DFT results

CoPtNi3 (R3m) by EAM (force field) => frequency of the lowest Γ-point optical mode (negative values denote imaginary frequencies) 57.82 cm⁻¹
RbInPo (Cmcm) by PET-MAD-S 1.6 (machine-learned potential) => E_form -0.72 eV per atom
CoIrGeSi3 (#8) by r2SCAN+rVV10 => V/N 14.3 Å3/atom
Zr6NbRh5 (001) surface (#71), 6.9 Å thick layer by GGA-PBEsol => WF 4.12 eV
ZrP2O6F2 (P-3m1), sheet, 1 layer by r²SCAN => E_vac − E_CBM 3.39 eV
ordered Ta0.6Nb0.4N (#187), neutral nitrogen monovacancy (next to 3 Nb and 3 Ta), 40 atoms per supercell by r²SCAN => mean radial shift ⟨Δr⟩ of the defect's first neighbours (negative if inward) 0.012 Å, maximum host-atom displacement 0.029 Å
NbCoGe (#216), tungsten atom occupying a niobium lattice site, 1 of 8 replaced by r2SCAN+rVV10 => substitution energy 2.02 eV
orthorhombic lanthanum titanium trioxide by optPBE-vdW => near-Fermi-level density of states (DOS, window half-width ≈ 0.4 eV) 0.506 states/eV per atom
Ba2Sr3Ca4 (100) surface (#12), 8.3 Å thick layer by vdW-DF3-opt1 (remark: doubtful: it includes the strain energy of another functional's geometry) => E_surf 0.50 J m-2
KHfO3 (010) surface (#15), 11.4 Å thick layer by HSE06 (remark: doubtful: it includes the strain energy of another functional's geometry) => E_surf 1.33 J m-2
CaPtSn (P-62m), (10-10) surface, 12.7 Å film by r²SCAN => calculated E_gap 0.00 eV
Y3PtIn5 (P-62m), (10-10) surface, 6.4 Å film by HSE06 => WF 3.79 eV
SrYPt2Ga2 (#12), neutral platinum monovacancy, 24-atom supercell, referenced to the pure elements by r²SCAN => formation energy 2.71 eV
pyrite-type ruthenium dioxide, iridium atom occupying a ruthenium lattice site, 1 of 8 replaced by r2SCAN+SOC (remark: doubtful: it includes the strain energy of another functional's geometry) => substitution energy 0.52 eV
InAl2P3 (010) surface (#9), 11.9 Å thick layer by r2SCAN+D4 => E_vac − E_CBM 4.08 eV
La2Pd6Sn (P-3m1) by PET-OMAD-S (machine-learned potential) => elastic stiffness constant C44 14.93 GPa, Hill-averaged Poisson ratio 0.384, longitudinal wave speed c_L in a polycrystal 3.838 km/s, transverse acoustic velocity v_T in polycrystalline form 1.667 km/s, Debye temperature from elastic wave velocities 208.3 K
CaAu4Cd2 (I4/mmm) by r²SCAN => unit cell dimension a 7.152 Å, unit cell dimension c 5.558 Å; vs experimental value: a = 7.107, c = 5.502 Å (single crystal, single-crystal X-ray diffraction)
YZr4O9 (#1), neutral oxygen monovacancy (site 2 of 9), 28-atom supercell, referenced to the pure elements by HSE06 (remark: doubtful: it includes the strain energy of another functional's geometry) => formation energy 5.07 eV
Cs3MnI5 (#140), neutral cesium self-interstitial, 36 atoms per supercell by vdW-DF-cx => total magnetic moment per cell 19 μB, highest spin magnetic moment among all atomic sites 4.293 μB
MnFe2ZnN (#123) by optB86b-vdW+SOC => near-Fermi-level density of states (DOS, window half-width ≈ 0.4 eV) 1.082 states/eV per atom, highest spin magnetic moment among all atomic sites 2.646 μB, maximum on-site orbital magnetic moment (absolute value) 0.035 μB
PdNi3GeSi (P3m1), Pt substituting for Pd, 1 in 6 by GGA-PBEsol => near-Fermi-level density of states (DOS, window half-width ≈ 0.4 eV) 0.507 states/eV per atom
IrSn2 (#225), zirconium atom occupying an iridium lattice site, 1 of 8 replaced by LDA => near-Fermi-level density of states (DOS, window half-width ≈ 0.4 eV) 0.460 states/eV per atom
ZrW2O8 (P-3m1) by SevenNet-l3i5+D3(BJ) (machine-learned potential) (remark: doubtful: the cell is unstable against strain in DFT) => elastic stiffness constant C11 76.19 GPa, elastic stiffness constant C12 89.94 GPa, elastic stiffness constant C13 23.85 GPa, elastic stiffness constant C33 19.35 GPa, elastic stiffness constant C44 -5.79 GPa
Sc2Co12P7 (P-6) by HSE06 (remark: doubtful: the cells may be in different spin or electronic states, so their differences needn't come from the stated change) => highest spin magnetic moment among all atomic sites 1.670 μB
CeBr3 (P63/m), (10-10) surface, 13.8 Å film by HISS => magnetization M 0.25 μB/atom
GeSnSiC3 (P1) by TASK (remark: doubtful: the gap is so narrow that the bands may be inverted) => electron effective mass m* 0.29 m₀
CoPt2Ni, (100)-oriented film, ~9 Å slab cut parallel to {110} of the tetragonal parent structure, with Sn occupying the outermost Pt sites by GGA-PBEsol => nearest-neighbor distance averaged over all atoms 2.564 Å, thickness excluding van der Waals radii 8.062 Å, distance from a substituted site to the nearest host atom in the film 2.642 Å
PdCo2Ge2 (P4/mbm) by HISS => calculated E_gap 0.00 eV
Fe3C-type Pt3Si (001) surface, 5.5 Å thick layer by HSE06 => WF 5.22 eV
RbSr2TaO5 (100) surface (#71), 8.0 Å thick layer by optB86b-vdW (remark: doubtful: it includes the strain energy of another functional's geometry) => E_surf 0.96 J m-2
WRhPt (100) surface (#44), 4.1 Å thick layer by HSE06 => near-Fermi-level density of states (DOS, window half-width ≈ 0.2 eV) 0.428 states/eV per atom
NbMo2Se4Te2, neutral tellurium monovacancy in a sheet, 27 atoms per supercell by WC => near-Fermi-level density of states (DOS, window half-width ≈ 0.4 eV) 0.515 states/eV per atom